* paraelectric lithium metaniobate, 10 GPa: HSE06@PBE theoretical bandgap 4.59 eV; vs experiment: LiNbO3 (R3c) at ambient pressure: band gap 4.0 eV (approximate)
* cubic BaSrInBiSe6 (#216): GGA-PBEsol theoretical bandgap 0.00 eV
* SrPbTi2O6 (Pmm2), +2.4% biaxial strain in the (100) plane: HSE06 theoretical bandgap 3.31 eV; vs experiment: Pb0.5Sr0.5TiO3 (alloy): optical gap 3.55 eV (film)
* trigonal MoSSe (#164): HSE06@PBE theoretical bandgap 1.03 eV; vs experiment: MoSSe (P3m1): optical gap 1.68 eV (film, 1 layer, photoluminescence)